| Crystal | Symmetry | System | Functional | Remark | Result | experiment |
|---|---|---|---|---|---|---|
| Al5PAs4 | I-4m2 | Be substituting for Al (site 3 of 3), 1 in 25 | PBEsol | - | cell parameter a 3.969 Å; c 28.14 Å; average distance from the impurity site to the 4 nearest atoms 2.271 Å; change in average atomic volume -1.093 % | - |
| SnTi2ZrS8 | Pm, no. 6 | - | PBE+D3(BJ) | - | N(E) within ~0.4 eV of EF 0.149 states/eV per atom | - |
| Sn6CuAg5 | R-3, no. 148 | - | PET-OMAD-S (machine-learned potential) | - | bulk modulus B0 70 GPa | - |
| VLi2O2F | C2/m, no. 12 | - | r2SCAN+D3(BJ) | - | cell volume per atom 8.1 Å³ per atom | - |
| TiSiGe | F222, no. 22 | (110) facet, 6.3 Å thick layer | PBEsol | - | surface energy σ 1.86 J/m^2 | - |
| GaTeCl | Pnnm, no. 58 | - | LDA | doubtful: it includes the strain energy of another functional's geometry | ΔHf -0.80 eV/atom | - |
| MoHfN2 | P-6m2, no. 187 | - | PBEsol | - | elastic constant C13 176.1 GPa; elastic constant C33 668.0 GPa; elastic constant C44 194.9 GPa; ν_VRH 0.241; polycrystalline longitudinal sound velocity 7.009 km s⁻¹; aggregate shear-wave velocity VS 4.093 km s⁻¹ | - |
| B20 RuSi | - | (001) facet, 7.0 Å thick layer | PBEsol | - | mean distance to the closest neighbouring atom 2.413 Å; slab thickness d between the centres of the outermost atoms 5.424 Å; shortest interatomic distance 2.404 Å | - |
| cristobalite SiO2 | P41212, no. 92 | (100) facet, 5.0 Å thick layer | MACE-MPA-0 (machine-learned potential) | - | surface energy σ 0.66 J/m^2 | SiO2 (phase not stated): mean surface energy = 0.287 J/m² (surface free energy in vacuo) |
| SnSiO4 | C2, no. 5 | - | SevenNet-0 (machine-learned potential) | - | cell volume per atom 19.8 Å³ per atom | - |
| GaInTe2 | R-3m, no. 166 | (11-20) facet, 6.3 Å thick layer | RPBE | - | workfunction 4.15 eV | - |
| VB | - | (001) film, about 9 Å thick, with Ni for the outermost V | r2SCAN | - | workfunction 5.27 eV | - |
| TiSSe | P3m1, no. 156 | 2D form, 4-layer-thick film | PBE+D3(BJ) | doubtful | workfunction 5.52 eV | - |
| AlLaO3 | I4/mcm, no. 140 | (100) facet, 5.4 Å thick layer | SevenNet-l3i5 (machine-learned potential) | - | surface energy σ 1.05 J/m^2 | - |
| In4AsP3 | P-43m, no. 215 | neutral missing arsenic atom (v_As), 32-atom supercell | PBE | - | mean outward NN displacement Δr around the defect -0.262 Å; largest displacement of a host atom 0.262 Å | - |
| tungstenite (WS2) | P63/mmc, no. 194 | 2D form, 5-layer-thick film | r2SCAN+rVV10 | - | valence band maximum below the vacuum level 5.35 eV | WS2 (R3m): ionisation energy = 5.74 eV (film, 1 layer) |
| CaCl2 | - | thin film exposing the (111) face, ca. 8 Å thick, outermost chlorine exchanged for bromine | r2SCAN | - | valence band maximum below the vacuum level 7.77 eV | - |
| MoSi | P213, no. 198 | - | optB86b-vdW | doubtful: it includes the strain energy of another functional's geometry | ΔHf -0.34 eV/atom | - |
| zinc blende GaN | - | (110) facet, 4.8 Å thick layer | HSE06@PBE | - | valence band maximum below the vacuum level 6.44 eV | GaN (P63mc): ionisation energy = 7.5 eV (p-type; sum of electron affinity and band gap) |
| CdCl2-type CoCl2 | - | 2D form, 4-layer-thick film | HSE06 | - | valence band maximum below the vacuum level 8.23 eV | - |
| CuScS2 | P3m1, no. 156 | (11-20) facet, 3.8 Å thick layer | HSE06 | - | theoretical bandgap 2.77 eV | bulk CuScS2 (P3m1): band gap = 2.05 eV (powder, diffuse reflection spectroscopy) |
| B2 FeTi | - | (110) facet, 16.5 Å thick layer | WC | - | N(E) within ~0.2 eV of EF 0.573 states/eV per atom | - |
| zinc blende AlP | F-43m, no. 216 | substitutional germanium impurity at the phosphorus site (Ge_P), substituted fraction x = 1/16 | PBEsol | - | cell parameter a 5.488 Å; average distance from the impurity site to the 4 nearest atoms 2.435 Å; change in average atomic volume 0.958 % | - |
| β-NaFeO2-type GaLiSe2 | - | substitutional antimony impurity at the selenium site (Sb_Se) (site 1 of 2), substituted fraction x = 1/16 | revTPSS | - | theoretical largest gap near EF 1.246 eV; theoretical highest occupied to lowest unoccupied eigenvalue gap 0.666 eV | undoped GaLiSe2 (Pna21): band gap = 3.34 eV (single crystal, 298 K) |